{"compound": "CdZn3Se4", "space_group": "P3m1, No. 156", "method": "PBEsol", "theoretical band gap [eV]": 0.82, "experiment": "CdZn3Se4 (alloy, F-43m): band gap = 2.46 eV (film, 15 K, photoluminescence)"}
{"compound": "PdCu5", "space_group": "C2/m", "system": "+0.8% biaxial strain in the (010) plane", "method": "PBE", "volume [Å³/atom]": 12.8}
{"compound": "ScAu2FeO4", "space_group": "C2/m", "system": "+0.5% biaxial strain in the (001) plane", "method": "PBE", "remark": "doubtful: the gap is so narrow that the bands may be crossed or inverted", "theoretical band gap [eV]": 0.14}
{"compound": "LiScMn2O4", "space_group": "P4/mmm, No. 123", "system": "keeping the LiScFe2O4 lattice", "method": "PBE", "magnetic moment [μB/atom]": 0.77}
{"compound": "α-LiAlO2", "space_group": "R-3m", "system": "+0.8% uniaxial strain along [1-100]", "method": "PBE", "remark": "without LO-TO splitting", "highest zone-center phonon [cm-1]": 700}
{"compound": "ScAlB2N4", "space_group": "Pm, No. 6", "system": "keeping the GaAlB2N4 lattice", "method": "PBE0", "theoretical smallest direct gap [eV]": 5.113}
{"compound": "SbVSe2Te2", "space_group": "P2/m, No. 10", "system": "-1% (100) biaxial strain", "method": "PBEsol", "remark": "doubtful", "energy relative to the unstrained cell [meV/atom]": 1.259}
{"compound": "α-Zn3P2", "space_group": "P4_2/nmc, No. 137", "system": "ε_[110] = -1%, uniaxial", "method": "HSE06@PBE", "theoretical smallest direct gap [eV]": 1.040, "experiment": "unstrained Zn3P2 (P42/nmc): band gap = 1.5 eV"}
{"compound": "In2AlBi3", "space_group": "P3m1, No. 156", "method": "PET-MAD-S 1.6 (machine-learned potential)", "lowest optical phonon at the zone centre (negative if imaginary) [cm⁻¹]": 27.57}
{"compound": "In2GaP3", "space_group": "P3m1, No. 156", "method": "PBEsol", "theoretical band gap [eV]": 0.54}
{"compound": "NbTi3O8", "space_group": "C222, No. 21", "method": "SevenNet-l3i5 (machine-learned potential)", "shear modulus (Hill average) [GPa]": 35.10, "Young's modulus (Hill average) [GPa]": 97.89, "Poisson's ratio (Hill average)": 0.394, "longitudinal speed of sound in a polycrystal [km/s]": 6.978, "transverse speed of sound in a polycrystal [km/s]": 2.914, "elastic Debye temperature [K]": 426.3}
{"compound": "Ba2Pd7Hg3O14", "space_group": "C2/m, No. 12", "system": "ε_[001] = +2.4%, uniaxial", "method": "PBE", "volume [Å³/atom]": 14.6, "experiment": "unstrained Ba2Pd7Hg3O14 (C2/m): volume = 13.79 Å³/atom (diffraction)"}
{"compound": "BaCaF4", "space_group": "R-3m, No. 166", "method": "r²SCAN0", "theoretical smallest direct gap [eV]": 9.880}
{"compound": "CrFeBr6", "system": "two-dimensional structure", "method": "HSE06", "remark": "not the ground state; doubtful", "electron affinity [eV]": 5.12}
{"compound": "Sc2LuAlO6", "space_group": "R3, No. 146", "method": "r²SCAN", "remark": "doubtful", "electron effective mass [m_e]": 3.64}
{"compound": "6H-SiC", "system": "+1% (0001) biaxial strain", "method": "GFN1-xTB (tight binding)", "hole mass (harmonic mean over directions) [m_e]": 0.886, "energy relative to the unstrained cell [meV/atom]": 3.404, "mean in-plane stress, positive in tension [GPa]": 4.753, "experiment": "unstrained SiC (6H, P63mc): hole mass = 1 m_e (single overall value)"}
{"compound": "Al2S3", "space_group": "P6_1, No. 169", "system": "at 2 GPa", "method": "LDA", "lattice constant a [Å]": 6.335, "lattice constant c [Å]": 16.65, "density [g/cm³]": 2.585, "mean distance to the nearest neighbour [Å]": 2.232, "experiment": "Al2S3 (P61) at ambient pressure: a = 6.423, c = 17.83 Å (single crystal, X-ray diffraction), density = 2.32 g/cm³ (single crystal)"}
{"compound": "Ba2TiNbO6", "space_group": "P4/mmm, No. 123", "method": "PBEsol", "density [g/cm³]": 6.458, "mean distance to the nearest neighbour [Å]": 2.184, "lattice constant a [Å]": 5.702, "lattice constant c [Å]": 4.044, "mean distance from the Ba site to its 12 nearest neighbours [Å]": 2.854}
{"compound": "Sn3GeO4", "space_group": "C2/m", "method": "GLLB-SC", "theoretical smallest direct gap [eV]": 3.229}
{"compound": "Ge3C", "space_group": "P63mc", "method": "PBE", "density of states within about 0.2 eV of the Fermi level [states/eV per atom]": 0.179}
{"compound": "Pb2ZrTiO6", "space_group": "R3m", "system": "+0.5% biaxial strain in the (0001) plane", "method": "PBE", "volume [Å³/atom]": 14.0}
{"compound": "V3TaNb2C6", "space_group": "P-6, No. 174", "system": "+3.6% [11-20]/[1-100] shear strain", "method": "PBEsol", "density of states within about 0.4 eV of the Fermi level [states/eV per atom]": 0.531, "energy relative to the unstrained cell [meV/atom]": 2.778, "shear stress [GPa]": 2.276}
{"compound": "PtNiSi2", "space_group": "Pm, No. 6", "system": "+1.5% [100]/[010] shear strain", "method": "r²SCAN", "density of states within about 0.4 eV of the Fermi level [states/eV per atom]": 0.277, "energy relative to the unstrained cell [meV/atom]": 0.893, "shear stress [GPa]": 1.393}
{"compound": "BiRuO3", "space_group": "R3c, No. 161", "method": "PBE", "remark": "without LO-TO splitting", "highest zone-center phonon [cm-1]": 522}